C4H7NO4 (C2/c): calculated and measured properties

### Volume
| source | value | notes |
|---|---|---|
| r²SCAN+rVV10 | 7.94 Å³/atom | calculated |
| experiment | 8.40 Å³/atom | 293 K, diffraction |